DFT results

YAG garnet | revTPSS (remark: without LO-TO splitting) | highest-frequency Γ mode without LO–TO splitting: 844 cm^-1 [lab value: highest zone-centre phonon 857 cm⁻¹ (garnet, powder, 300 K, Raman spectroscopy)]
cubic BAs (F-43m) | PBE+D3 (remark: without LO-TO splitting) | highest-frequency Γ mode without LO–TO splitting: 698 cm^-1 [lab value: highest zone-centre phonon 698 cm⁻¹ (zinc blende, single crystal, 294 K, Raman spectroscopy)]